Calculated properties

Calculations on HgCdSBr (space group Cmmm) with rev-vdW-DF2 yield a formation enthalpy of -0.27 eV atom⁻¹.
Calculations on zinc-blende GaN (space group #216) with OFR2 yield a νTO(Γ) of 541 1/cm. In experiments on it, the zone-centre TO phonon is 555 cm⁻¹ (zincblende, 298 K, Raman).
Calculations on trigonal manganese bromide (MnBr₂) (space group #164) with PBE0 yield a calculated band gap of 5.48 eV. When MnBr2 (P-3m1) is measured, the band gap is 5.1 eV (film, 2 layers, 1.7 K, scanning tunnelling spectroscopy).
Calculations on orthorhombic Cr₂SiO₄ (space group #70) with PBE+U yield a lattice parameter along the a axis of 5.715 angstrom, a b lattice parameter of 10.058 angstrom and a c of 11.314 angstrom. Measurements on it find a = 5.7, b = 9.585, c = 11.165 Å (diffraction, on the paper's own axes).
With r2SCAN+D4, we obtain for α-KNO3 (space group Pnma) a mean atomic volume of 15.2 A^3/atom. In the lab, it shows a volume of 15.96 Å³/atom (298 K, diffraction).
Calculations on lacunar spinel AlV₄S₈ (space group #216) with AM05 yield a magnetic moment of 0.03 μ_B/atom.
Calculations on B2 LuIr (space group #221) with vdW-DF3-opt2 yield a lattice parameter along the a axis of 3.332 angstrom. In experiments on it, a = 3.33 Å (CsCl type).
Calculations on antifluorite Mg₂Sn with rVV10 yield a mean atomic volume of 26.6 A^3/atom. Experiment gives it a volume of 25.73 Å³/atom (diffraction).
With QSGW, we obtain for defect chalcopyrite ZnGa₂Se₄ (structure relaxed at the r²SCAN level) a calculated direct band gap of 3.35 eV. As measured, it has a band gap of 2.2 eV (defect chalcopyrite, 298 K, approximate).
Calculations on β-RuP₄ (space group #2) with HSE yield a b lattice parameter of 7.138 angstrom, a c of 7.503 angstrom, a crystallographic angle β of 90.38 ° and a unit cell angle ∠(a, b) of 100.39 °. Experimentally, RuP4 (P-1) has b = 7.145 Å (diffraction, on the paper's own axes).
Calculations on CsNbB2O6 (space group Pmn21) with RPBE yield a formation enthalpy of -2.40 eV atom⁻¹.
Calculations on orthorhombic Mo₂C with revTPSS yield a mean atomic volume of 12.3 A^3/atom.
With r2SCAN+rVV10, we obtain for francisite (BiCu₃O₂(SeO₃)₂Cl) a magnetic moment of 0.20 μ_B/atom.
Calculations on zircon-type LuVO4 (space group I41/amd) with optB86b-vdW yield a mean atomic volume of 12.8 A^3/atom. Experimentally, it has a volume of 12.80 Å³/atom (298 K, diffraction).
Calculations on tetragonal SrC2 (space group I4/mmm) with r2SCAN0 yield a calculated direct band gap of 4.77 eV.
With vdW-DF3-opt2, we obtain for hexagonal titanium germanide (Ti₅Ge₃) (space group #193) a magnetic moment of 0.00 μ_B/atom.
Calculations on heazlewoodite (Ni₃S₂) with GGA-PBEsol yield a P-wave velocity of 6.13 km s⁻¹, a shear wave velocity of 3.18 km s⁻¹ and a θD of 452 K.
Calculations on Y3Fe5O12 (space group Ia-3d) with r2SCAN0 yield a calculated direct band gap of 4.66 eV. Experimentally, it has a band gap of 3.0 eV.
Calculations on AlTi4N3 (space group P63/mmc) with PET-OMAD, Reuss's bound at 300 K, on a structure that the potential relaxed and DFT didn't yield a bulk modulus of 183 GPa. Experiment gives AlTi4N3 (P63/mmc) a bulk modulus of 216 GPa (powder, synchrotron X-ray diffraction in a diamond anvil cell to 55 GPa).
Calculations on cubic Laves phase YRh₂ with PET-MAD (a learned potential that was trained on r2SCAN), at its own relaxed structure and not DFT's yield a formation enthalpy of -0.80 eV atom⁻¹. Experiment gives YRh2 (Fd-3m) a formation enthalpy of -196 kJ/mol, or -0.678 eV per atom (by direct-synthesis calorimetry).
With r²SCAN, we obtain for RbSb (space group P212121) a lattice parameter along the a axis of 7.272 angstrom, a b lattice parameter of 7.431 angstrom and a c of 12.951 angstrom. As measured, RbSb (P212121) has a = 7.315, b = 7.197, c = 12.815 Å (on the paper's own axes).
With r2SCAN+D3, we obtain for CsSc(SeO3)2 (space group Pnma) a mean atomic volume of 16.9 A^3/atom. When it is measured, the volume is 17.12 Å³/atom (298 K, diffraction).
With AM05, Reuss's bound, as under hydrostatic pressure, we obtain for delafossite CoPdO2 (space group R-3m) a bulk modulus of 221 GPa. As measured, it has a bulk modulus of 224 GPa (delafossite, 3rd-order Birch-Murnaghan fit, high-pressure XRD).
Calculations on full-Heusler Ru₂MnSi with revPBE+D3 yield a mean atomic volume of 12.4 A^3/atom.
Calculations on CdCl2-type CoCl₂ (space group #166) with RPBE (remark: it relaxed far from the starting structure) yield a spin contribution to the Co magnetic moment of 2.55 μB. In the lab, it shows an ordered moment of 3.1 μB (rhombohedral, for Co, neutron diffraction).
Calculations on NaCl-type CeN with HSEsol yield a mean atomic volume of 16.9 A^3/atom. As measured, CeN (Fm-3m) has a volume of 15.73 Å³/atom (diffraction).
With OFR2, we obtain for Mo2S3 (space group P21/m) a mean atomic volume of 16.3 A^3/atom. In experiments on it, the volume is 16.48 Å³/atom (diffraction).
Calculations on 9R-BaRuO3 (space group R-3m) with r2SCAN0 yield a mean atomic volume of 13.9 A^3/atom. In experiments on it, the volume is 13.78 Å³/atom (diffraction).
Calculations on filled skutterudite LaFe₄Sb₁₂ with revPBE yield a magnetic moment of 0.06 μ_B/atom.
Calculations on cubic Co₃O₄ with vdW-DF3-opt2 yield a spin contribution to the Co magnetic moment of 2.08 μB. Experimentally, Co3O4 (Fd-3m) has an ordered moment of 3.02 μB (normal spinel, for Co).
With r2SCANh, we obtain for Tl2Te (space group C2/c) a formation enthalpy of -0.39 eV atom⁻¹. When it is measured, the formation enthalpy is -92 kJ/mol (298 K).
Calculations on half-Heusler ErPdBi with r2SCAN0 yield a bulk modulus of 96 GPa.